According to DFT-r2SCAN, TaMoCN [R-3m] has a DOS near EF (about ±0.2 eV) of 0.364 states/eV per atom.
According to DFT (LDA), L10 AuCu [P4/mmm, tetragonal] has a DOS near EF (about ±0.2 eV) of 0.307 states/eV per atom and an average band velocity magnitude at EF of 11.00 10⁵ m/s.
According to DFT-PBEsol, CaSb2RuO6 [R3, rhombohedral] has a DOS near EF (about ±0.2 eV) of 0.426 states/eV per atom, a spin polarization P close to the Fermi level of -93.58 % and a maximum atom-resolved spin moment of 1.101 μB.
According to DFT-r2SCAN, V2IrNi2Si4 [P3m1, trigonal] (uniaxially strained by +2% along [0001], zero transverse strain) has a DOS near EF (about ±0.2 eV) of 0.370 states/eV per atom, a spin polarization P close to the Fermi level of 38.51 % and a maximum atom-resolved spin moment of 1.159 μB.
According to BEEF-vdW, Co5Cu3 [R-3m, rhombohedral] has a DOS near EF (about ±0.2 eV) of 1.078 states/eV per atom, a spin polarization P close to the Fermi level of -74.66 % and a maximum atom-resolved spin moment of 1.637 μB.
At the r2SCAN+D3(BJ)-ATM level, LaY4 [I4/m, tetragonal] shows a DOS near EF (about ±0.2 eV) of 1.595 states/eV per atom and an energy per atom referenced to the R-3m structure of 10.57 meV/atom.
At the rVV10 level, USiS [P4/nmm, tetragonal] shows a DOS near EF (about ±0.2 eV) of 1.580 states/eV per atom, a spin polarization P close to the Fermi level of 75.76 % and a maximum atom-resolved spin moment of 1.955 μB.
According to DFT (LDA), Y4SnTe4 [C2/m] has a DOS near EF (about ±0.2 eV) of 0.135 states/eV per atom.
According to PBEsol+SOC, Fe2S3 [R-3, rhombohedral] (remark: doubtful: the average over energy may be far from the value at the Fermi level itself, and can even change the other way) has a DOS near EF (about ±0.2 eV) of 0.960 states/eV per atom.
At the r2SCAN+SOC level, ZrPb [Cmcm, orthorhombic] shows a DOS near EF (about ±0.2 eV) of 0.480 states/eV per atom and an average band velocity magnitude at EF of 2.874 10⁵ m/s.
According to DFT-HSE06, Cu7Sn3 [C2/m] (+3% uniaxial strain along [001]) has a DOS near EF (about ±0.2 eV) of 0.241 states/eV per atom.
According to DFT (LDA), ZrTe2 [R-3m, rhombohedral] has a DOS near EF (about ±0.2 eV) of 0.312 states/eV per atom, an average band velocity magnitude at EF of 4.607 10⁵ m/s, a shear modulus (VRH average) of 13.97 GPa, an isotropic Young's modulus in the Voigt–Reuss–Hill (VRH) scheme of 36.72 GPa, an elastic stiffness c11 of 76.47 GPa and an elastic stiffness c12 of 18.66 GPa.
According to DFT-PBEsol, ScTa2Al4 [I4/mmm, tetragonal] (in the unit cell of ScTa2Ga4) has a DOS near EF (about ±0.2 eV) of 0.393 states/eV per atom.
According to DFT-r2SCAN, BaIrPb [P4/nmm] (at 4 GPa) has a DOS near EF (about ±0.2 eV) of 0.684 states/eV per atom.
According to DFT-PBEsol, MnGe [P2_13, cubic] ((111) biaxial strain, ε = -2%) has a DOS near EF (about ±0.2 eV) of 0.824 states/eV per atom, a spin polarization P close to the Fermi level of 6.49 %, a maximum atom-resolved spin moment of 1.869 μB, a strain-induced change in total energy of 8.997 meV/atom and an average in-plane stress (σxx + σyy)/2 (tensile > 0) of -5.360 GPa. Experimentally, MnGe (P213) has an ordered moment of 1.81 μB (for Mn, in a model of a helix of constant moment, at 1.8 K, by neutron diffraction, on a powder).
At the DFT-PBEsol level, MnFe4Co4Ni [P4mm, tetragonal] (remark: doubtful) shows a DOS near EF (about ±0.2 eV) of 1.344 states/eV per atom and a spin polarization P close to the Fermi level of -0.69 %.
According to TPSS, SnHfWS6 [P3m1] has a DOS near EF (about ±0.2 eV) of 0.201 states/eV per atom.
According to DFT-PBEsol, WAg2Co [Cmcm, orthorhombic] has a DOS near EF (about ±0.2 eV) of 0.951 states/eV per atom.
According to rev-vdW-DF2, HfSiC2 [Pmm2, orthorhombic] has a DOS near EF (about ±0.2 eV) of 0.380 states/eV per atom and an average band velocity magnitude at EF of 5.803 10⁵ m/s.
At the DFT-r2SCAN level, Zr2Nb2C3 [C2/m, monoclinic] shows a DOS near EF (about ±0.2 eV) of 0.299 states/eV per atom.
According to WC, Ni3AlGa2 [P4/mmm, tetragonal] (pressure: 2.5 GPa) has a DOS near EF (about ±0.2 eV) of 0.429 states/eV per atom.
At the MS2 level, CaAg4P2 [R-3m] shows a DOS near EF (about ±0.2 eV) of 0.101 states/eV per atom.
At the TPSS level, Nb2Sn [I4/mmm, tetragonal] shows a DOS near EF (about ±0.2 eV) of 0.505 states/eV per atom and an average band velocity magnitude at EF of 4.388 10⁵ m/s.
At the DFT-HSE06 level, Pd8Li [I4/mmm] shows a DOS near EF (about ±0.2 eV) of 0.866 states/eV per atom.
According to DFT-PBEsol, Mn4Se3S [P-43m] (on the lattice of Mg4Se3S) has a DOS near EF (about ±0.2 eV) of 0.368 states/eV per atom, a spin polarization P close to the Fermi level of -61.88 %, a shear modulus (VRH average) of 14.36 GPa, an isotropic Young's modulus in the Voigt–Reuss–Hill (VRH) scheme of 38.37 GPa, an elastic stiffness c11 of 51.01 GPa and an elastic stiffness c12 of 32.97 GPa.
At the WC level, ZrRuSi [P-62m, hexagonal] (shear strain of +2.4% between the [1-100] and [0001] directions) shows a DOS near EF (about ±0.2 eV) of 0.472 states/eV per atom.
At the DFT-PBEsol level, Ni3Au2CuSn2 [Pm, monoclinic] (uniaxially strained by +2.4% along [100]) shows a DOS near EF (about ±0.2 eV) of 0.567 states/eV per atom, a strain-induced change in total energy of 2.204 meV/atom and a uniaxial tensile stress (negative in compression) of 1.846 GPa.
According to DFT-r2SCAN, Hf2TiGe [Cmcm, orthorhombic] has a DOS near EF (about ±0.2 eV) of 0.755 states/eV per atom.
According to MS-PBEl, Sr2CoPd3Al4 [P-4m2] (on the lattice of Sr2CoPd3Ga4) has a DOS near EF (about ±0.2 eV) of 0.596 states/eV per atom, a spin polarization P close to the Fermi level of -4.78 % and a maximum atom-resolved spin moment of 0.982 μB.
According to DFT-r2SCAN, Ru2RhNi2Ga5 [R-3m, rhombohedral] has a DOS near EF (about ±0.2 eV) of 0.385 states/eV per atom.
According to DFT-PBEsol, Ti2V2Si2C [Cm, monoclinic] (pressure: 9 GPa) has a DOS near EF (about ±0.2 eV) of 0.640 states/eV per atom.
At the DFT-r2SCAN level, Y8ON [C2] shows a DOS near EF (about ±0.2 eV) of 1.305 states/eV per atom.